First-principles data

cubic RbMnF3; r2SCAN0; calculated smallest valence-to-conduction band separation at the same k-point 6.90 eV
Na2ZnGe2S6 (Cc), on the r2SCAN structure; CAM-B3LYP; calculated smallest valence-to-conduction band separation at the same k-point 6.27 eV; vs expt.: band gap = 3.25 eV
CsCuZrS3 (Cmcm); HSEsol; calculated smallest valence-to-conduction band separation at the same k-point 1.47 eV; vs expt.: band gap = 1.42 eV (diffuse reflectance)
NaSc(SeO3)2 (Pnma), structure relaxed at the r²SCAN level; DD-RSH-CAM with spin-orbit coupling; calculated smallest valence-to-conduction band separation at the same k-point 7.14 eV; vs expt.: optical gap = 5.5 eV (298 K, UV-vis diffuse reflectance)
OsO4 (C2/c); LAK; calculated smallest valence-to-conduction band separation at the same k-point 3.73 eV
monoclinic CdSiO3; r2SCAN0; calculated smallest valence-to-conduction band separation at the same k-point 5.68 eV; vs expt.: band gap = 5.1 eV (powder, 10 K, synchrotron UV-VUV luminescence excitation edge)
demicheleite-(Cl) (BiSCl) (Pnma); rev-vdW-DF2; calculated smallest valence-to-conduction band separation at the same k-point 1.86 eV; vs expt.: band gap = 1.89 eV (SbSI type)
BaNd2ZnO5 (I4/mcm); HSEsol (remark: 4f levels left out); calculated smallest valence-to-conduction band separation at the same k-point 4.68 eV
gamma-Ge3N4 (Fd-3m); r2SCAN+rVV10; calculated smallest valence-to-conduction band separation at the same k-point 2.70 eV
Pb7Bi4Se13 (C2/m), cell and ions relaxed in r2SCAN+rVV10; HSE06 with spin-orbit coupling; calculated smallest valence-to-conduction band separation at the same k-point 0.33 eV; vs expt.: band gap = 0.29 eV (monoclinic)
K2S (Fm-3m); optB88-vdW; calculated smallest valence-to-conduction band separation at the same k-point 2.50 eV
rocksalt AgCl; B3LYP; calculated smallest valence-to-conduction band separation at the same k-point 4.51 eV; vs expt.: smallest direct gap = 5.1 eV (roughly, at an unstated temperature, from the absorption edge)